DFT results

According to HSE06@PBE, the (100) rutile HfO2 surface (9.6 Å film) has a calculated smallest direct gap of 6.174 eV. Experiment gives bulk HfO2 (monoclinic, P21/c) a smallest direct gap of 5.61 eV (powder, 300 K, diffuse reflectance).
According to PBEsol, a (0001) thin film of Co2 Fe1 (about 12 Å thick ({111} on the underlying cubic axes)) has a magnetic moment of 1.98 μB/atom.
At the PBEsol level, a neutral Ta vacancy defect in F2 Ta1 Te1 in P4/mmm, no. 123 (32-atom cell, from the pure elements) shows a formation energy of -0.83 eV.
According to r2SCAN, a neutral B interstitial in CrSe2 in P63/mmc (under +1% of biaxial strain in the (0001) plane, 24-atom cell) (remark: doubtful) has a net spin moment of the cell of 9 μB and a largest spin moment on one atom of 2.481 μB.
At the HSE06 level, Sb substituting for Se in Zn2SeTe in R3m (1 in 7) (remark: doubtful) shows a net spin moment of the cell of 0.000 μB and a largest spin moment on one atom of 0.000 μB.
According to PBE, Al1 Ni1 in P4/mmm, no. 123 (under -1% of biaxial strain in the (001) plane) has a density of states within about 0.4 eV of the Fermi level of 0.440 states/eV per atom.
According to LDA, the (001) Ge1 O4 Zr1 surface in I41/a, no. 88 (10.5 Å film) has an electron affinity of 3.99 eV.
At the rev-vdW-DF2 level, the (100) Cu2 Ge1 Te3 surface in Imm2, no. 44 (8.5 Å film) shows a work function of 4.93 eV.
According to PBEsol, a 2D form of In1 S1 Sb3 Se4 Te1 has a mean distance to the nearest neighbour of 2.772 Å, a height between the outermost atoms of 7.013 Å, a lattice constant a of 4.011 Å, a lattice constant b of 6.888 Å, a mean distance from Te to its 6 nearest neighbours of 3.040 Å and a mean distance from S to its 6 nearest neighbours of 2.935 Å.
According to PBEsol, O4 Ta1 Ti1 in I41md, no. 109 has a volume of 11.1 Å³/atom.
At the SevenNet-l3i5 (machine-learned potential) level, a neutral F self-interstitial in Ca3 F8 Pb1 in P4/mmm, no. 123 (24-atom cell, from the pure elements) shows a formation energy of -0.81 eV.
At the HSE06@PBE level, the (11-20) Mg1 N2 Si1 surface in P3m1, no. 156 (7.7 Å film) shows an ionization potential of 5.68 eV.
At the r2SCAN level, the (010) Al1 In2 P2 Sb1 surface in Imm2, no. 44 (4.3 Å film) shows a surface energy of 0.54 J/m2.
At the PBE level, O substituting for N (site 3 of 5) in Cr1 N5 W4 in Amm2, no. 38 (20% O) shows a density of states within about 0.4 eV of the Fermi level of 0.514 states/eV per atom, a spin polarisation near the Fermi level of 13.71 %, a net spin moment of the cell of 2.741 μB and a largest spin moment on one atom of 2.609 μB.
According to rev-vdW-DF2, a 2D form of S1 Se1 Sn1 in P3m1, no. 156 (3 layers) has a calculated smallest direct gap of 1.096 eV.
According to r2SCAN, a neutral P-on-Sb antisite (site 2 of 2) in ordered InP0.25As0.25Sb0.5 in R3m, no. 160 (32-atom cell, from the pure elements) (remark: doubtful: it includes the strain energy of another functional's geometry) has a formation energy of -0.31 eV.
At the PET-OMat-S (machine-learned potential) level, Mo1 N2 Ti1 in P-3m1, no. 164 shows a volume of 9.9 Å³/atom.
At the PBE level, a (001) thin film of Br1 Li1 (about 14 Å thick, with Cu for the outermost Li) shows a calculated band gap of 1.20 eV.
At the GLLB-SC level, a 2D form of Mo1 Se1 Te1 in P-3m1, no. 164 (1 layer) (remark: doubtful) shows an electron effective mass of 0.65 m_e.
According to r2SCAN, the (001) B-Ta2O5 surface (5.4 Å film) has a calculated band gap of 3.15 eV. Experiment gives Ta2O5 (phase not stated) a band gap of 4.0 eV (n-type).
At the PBE level, C3 Si1 Ta4 in Pm-3m, no. 221 shows a density of 12.92 g/cm³, a mean distance to the nearest neighbour of 2.330 Å, a lattice constant a of 4.661 Å, a mean distance from C to its 6 nearest neighbours of 2.330 Å and a mean distance from Si to its 6 nearest neighbours of 2.330 Å.
At the PBEsol level, Sb substituting for Pb in cubic Laves phase Au2Pb (1 in 8) shows a calculated gap between filled and empty levels of 0.000 eV.
According to PBE, the (11-20) surface of CuPt-ordered InGaSb2 in R3m (9.1 Å film) has a surface energy of 0.36 J/m2.
According to PBE, the (100) Nb1 O4 Y1 surface in P21, no. 4 (5.1 Å film) (remark: doubtful: it includes the strain energy of another functional's geometry) has a surface energy of 0.87 J/m2.